Formula & Space group & experiment & Functional & Remark & Result \\
\hline
Ba$_3$LaAu$_4$ & #229 & - & r2SCAN meta-GGA & - & ΔH$_f$ -0.75 eV per atom \\
NaAg$_4$F$_5$ & #87 & - & r2SCAN meta-GGA & - & bulk modulus K 66 GPa \\
Rb2HgSnS4 & C2 & - & HSE06 hybrid DFT & - & computed minimum direct band gap 2.98 eV; computed energy gap including spin-orbit interaction 2.88 eV \\
Y3Ni2Si2 & Pbcm & - & r2SCAN meta-GGA & - & ΔH$_f$ -0.74 eV per atom \\
Chevrel-phase BaMo$_6$S$_8$ & - & - & r2SCAN meta-GGA & the magnetic order is undecided & net spin moment 0.13 μB per atom \\
Ti3Sn & Cmcm & - & r2SCAN meta-GGA & - & modulus of elasticity in shear 50 GPa; E-modulus 131 GPa \\
Al$_4$SiC$_4$ & #186 & volume 11.20 Å³/atom (298 K, diffraction) & r2SCAN+rVV10 & - & cell volume per atom 11.2 Å³ per atom \\
Fe2TiAl & Fm-3m & - & PBEsol+DMFT at 600 K with a fixed double counting & - & magnetic-ion character at the poorer band edge in DMFT, set to 0 if gapless or if a wide band determines the gap 0.00 %; average long-lived magnetic moment of the Fe atoms from DMFT 0.46 Bohr magnetons \\